Simulation summary

formula	space group	system	method	remark	result	lab value
ordered Sc0.25Ga0.75N	Cm, No. 8	-	a search for surface states (r²SCAN)	may differ on a face or cut of like energy	computed band gap narrowing due to unoccupied surface states 0.34 eV; computed band gap narrowing due to occupied surface states 0.33 eV; computed total in-gap energy width of surface states 0.67 eV	-
CaY2O4	Fd-3m, No. 227	-	HSE	-	computed smallest direct gap 5.93 eV; D_calc 4.25 g/cm³; ΔE vs. competing phases 43 meV atom⁻¹	-
BaCu2GeS4	P3121, No. 152	neutral vacancy on the sulfur sublattice, μ_S at the S-rich limit	r²SCAN	-	defect formation energy 2.12 eV	-
BiMoO4	Cmcm, No. 63	neutral vacancy on the oxygen sublattice, μ_O at the O-rich limit	r²SCAN	-	defect formation energy 4.23 eV	-
Sb2TeCl	R-3m	-	r²SCAN+rVV10	-	D_calc 5.21 g/cm³; ΔE vs. competing phases 35 meV atom⁻¹; cohesive energy 2.71 eV atom⁻¹	-
La2Ga4O9	Pbam	-	r²SCAN	-	D_calc 5.88 g/cm³; ΔE vs. competing phases 93 meV atom⁻¹; cohesive energy 5.57 eV atom⁻¹	-
BaZnO2	Cmcm	-	r²SCAN	-	D_calc 6.28 g/cm³; ΔE vs. competing phases 6 meV atom⁻¹; cohesive energy 4.53 eV atom⁻¹	-
indium sulphide (In2S3)	R-3c, No. 167	-	HSE	-	computed smallest direct gap 1.70 eV; computed band gap including spin-orbit coupling 1.46 eV; D_calc 4.89 g/cm³; ΔE vs. competing phases 33 meV atom⁻¹	In2S3 (I41/amd): band gap = 2.1 eV, density = 4.63 g/cm³; In2S3 (β, tetragonal, spinel type, I41/amd): smallest direct gap = 2.03 eV
LaPd2Al3	P6/mmm	(11-20) surface	r²SCAN	-	WF 3.89 eV	-
CsNaTiO3	Cmcm, No. 63	-	DD-r²SCANH with spin-orbit coupling	-	computed band gap 6.64 eV	-
DyRhSi	Pnma, No. 62	-	r²SCAN	-	bulk modulus B0 134 GPa	-
Zr24RuW7N48	Cm, No. 8	-	r²SCAN	the magnetic order is undecided	magnetization M 0.03 μ_B/atom	-
CdIn4Sb4Se	R3m, No. 160	start: HSE06	GW (G0W0@HSE06)	-	computed band gap 0.31 eV	-
Ti3SiN	Cmcm	interstitial Ag	r²SCAN	with the framework broken	binding energy for single-Ag insertion -6.27 eV	-
(100)-oriented TaNi5 surface	C2/m, No. 12	non-spin-polarized	r²SCAN+rVV10	-	surface energy γ 2.97 J m⁻²	-
RbZn4P3	P4/mmm	-	r²SCAN	-	shear modulus G 26 GPa; Young's modulus 64 GPa	-
RbCdHfF7	Cmcm, No. 63	-	HSE	-	computed band gap 7.44 eV	-
NaSn2	C2/m, No. 12	-	HSE	-	computed band gap 0.15 eV	-
K3AgSn3Se8	P4/nbm, No. 125	-	HSE	-	computed smallest direct gap 2.09 eV; computed band gap including spin-orbit coupling 1.99 eV	band gap = 1.8 eV
AgMg2GaS4	I-42m, No. 121	-	r²SCAN	-	electron band mass 0.25 m0	-
Ca2TiSnO6	P21/c, No. 14	-	HSE	-	cell volume per atom 11.7 Å³/atom	-
(201)-oriented Pt3Ga surface	P4/mbm, No. 127	-	r²SCAN	-	WF 5.10 eV	-
magnesium antimonate (MgSb2O6)	P42/mnm, No. 136	-	r²SCAN	-	cell volume per atom 11.2 Å³/atom	volume = 10.97 Å³/atom (diffraction)
w-aluminum nitride	-	substitutional beryllium impurity at the aluminum site	the study of a defect (r²SCAN, along one configuration coordinate)	-	full width at half height of the defect luminescence band at 300 K 0.69 eV; defect electron-phonon coupling strength (Huang-Rhys S) 17.6	-
Li2SnSeS2	Cmc21, No. 36	-	HSE	-	formation energy -0.98 eV atom⁻¹	-
TaS5	Cmcm, No. 63	-	rev-vdW-DF2	-	cell volume per atom 20.9 Å³/atom	-
Nb4FeP	P4/mcc, No. 124	-	r²SCAN	-	magnetization M 0.21 μ_B/atom	-
Ti7Bi	Cmmm, No. 65	-	r²SCAN+rVV10	-	cell volume per atom 18.2 Å³/atom	-
chalcopyrite copper indium telluride	-	-	HSE	-	computed band gap 1.03 eV	band gap = 1.06 eV
CdGaON	Pca21, No. 29	-	r²SCAN	-	D_calc 6.56 g/cm³; ΔE vs. competing phases 51 meV atom⁻¹; cohesive energy 3.82 eV atom⁻¹	-
GdMoC2	Pnma, No. 62	-	r²SCAN	-	bulk modulus B0 198 GPa	-
La15BiGa16O48	R32	-	HSE	-	computed band gap including spin-orbit coupling 4.25 eV; D_calc 7.39 g/cm³; ΔE vs. competing phases 27 meV atom⁻¹	-